First-principles data

ScAsSe2Te, freestanding sheet | HSE06 (remark: doubtful: the step to a band edge, which was taken from another method's bands, may not hold here) | calculated smallest valence-to-conduction band gap at the same k-point 1.944 eV
chalcopyrite-type NaPN2, -2.4% (001) biaxial strain, out-of-plane dimension fixed | GW (G0W0@PBEsol) | calculated smallest valence-to-conduction band gap at the same k-point 6.846 eV
calcite-type MgCO3 | r2SCAN+rVV10 | calculated smallest valence-to-conduction band gap at the same k-point 6.218 eV
Ge3N4 [I-43d, #220] | PBE0@PBE | calculated smallest valence-to-conduction band gap at the same k-point 4.108 eV
InYLi2O4 [I-4m2, #119] | GW (G0W0@PBE) | calculated smallest valence-to-conduction band gap at the same k-point 4.599 eV
AlInS3 [P6_3/mmc, #194] | PBE | calculated smallest valence-to-conduction band gap at the same k-point 1.250 eV
B3 MgS | r2SCAN+D4 | calculated smallest valence-to-conduction band gap at the same k-point 4.206 eV
GeSi5C6 [P3m1] | HSE06@PBE | calculated smallest valence-to-conduction band gap at the same k-point 4.153 eV
La2ScAlO6 [P4/mmm], at 5 GPa | HSE03 | calculated smallest valence-to-conduction band gap at the same k-point 4.169 eV
2H-GaCuO2 [P6_3/mmc, #194] | GW (G0W0@PBEsol) | calculated smallest valence-to-conduction band gap at the same k-point 2.944 eV; vs measured: GaCuO2 (Pna21): band gap = 1.47 eV (powder, diffuse reflectance absorption edge)
SiGe [Cm], +1.6% biaxial strain in the (010) plane | HSE06 | calculated smallest valence-to-conduction band gap at the same k-point 1.515 eV
rutile SnO2 [P4_2/mnm, #136], (001) in-plane biaxial strain of +3.6% | GW (G0W0@PBE) | calculated smallest valence-to-conduction band gap at the same k-point 2.057 eV; vs measured: SnO2 (P42/mnm): band gap = 3.6 eV (n-type)
Al2B3N5 [Cm, #8], -4.5% (001) biaxial strain, out-of-plane dimension fixed | HSE06 | calculated smallest valence-to-conduction band gap at the same k-point 4.309 eV
rocksalt BaTe [Fm-3m, #225] | PBE | calculated smallest valence-to-conduction band gap at the same k-point 1.981 eV
Al3PAs2 [P3m1, #156] | GW (G0W0@PBE) | calculated smallest valence-to-conduction band gap at the same k-point 2.643 eV
TiNF [F-43m, #216], at the lattice parameters of HfNF | PBEsol | calculated smallest valence-to-conduction band gap at the same k-point 2.013 eV
cubic ZnSe | HSE06@PBE | calculated smallest valence-to-conduction band gap at the same k-point 2.119 eV; vs measured: band gap = 2.8 eV (cubic)
Ba2CaWS6 [I4/m] | HSE06@PBE | calculated smallest valence-to-conduction band gap at the same k-point 1.406 eV
HfZrO4 [Cmmm] | GW (G0W0@PBE) | calculated smallest valence-to-conduction band gap at the same k-point 5.376 eV
alpha-Si3N4 | HSE06@PBE | calculated smallest valence-to-conduction band gap at the same k-point 6.161 eV; vs measured: optical gap = 5.6 eV (powder, diffuse reflectance edge)
Cd2PI [P3m1, #156], (0001) in-plane biaxial strain of -2.4% | HSE06 | calculated smallest valence-to-conduction band gap at the same k-point 0.630 eV
BiSbSeTe2 [Cm], +2% biaxial strain in the (001) plane | MS2 | calculated smallest valence-to-conduction band gap at the same k-point 0.276 eV
Ta2LiRbO6 [Fm-3m, #225], under 2.5 GPa pressure | HSE06@PBE | calculated smallest valence-to-conduction band gap at the same k-point 4.020 eV
Mo2SSe2Te [P2_1/m, #11], (001) in-plane biaxial strain of +2.4% | LAK | calculated smallest valence-to-conduction band gap at the same k-point 1.194 eV
InTlMg2H6 [P4/mmm, #123] | PBEsol (remark: doubtful: the gap is so narrow that the bands may be crossed or inverted) | calculated smallest valence-to-conduction band gap at the same k-point 1.880 eV
GaInY2O6 [P-6m2, #187], (10-10) in-plane biaxial strain of -1% | PBEsol | calculated smallest valence-to-conduction band gap at the same k-point 2.702 eV
Hf3GeO8 [Pmmm, #47], at the lattice parameters of Hf3WO8 | PBEsol | calculated smallest valence-to-conduction band gap at the same k-point 0.929 eV
Zn2AsI [R3m, #160] | PBEsol | calculated smallest valence-to-conduction band gap at the same k-point 0.283 eV
GeS2 [I-42d, #122] | HSE06@PBE | calculated smallest valence-to-conduction band gap at the same k-point 3.593 eV
AlTaO4 [Cmc21] | PBEsol0 | calculated smallest valence-to-conduction band gap at the same k-point 5.606 eV
Ta2LiCsO6 [R3m, #160] | r²SCAN | calculated smallest valence-to-conduction band gap at the same k-point 2.882 eV
ordered Mg0.5Zn0.5Se [P3m1, #156] | PBE | calculated smallest valence-to-conduction band gap at the same k-point 1.549 eV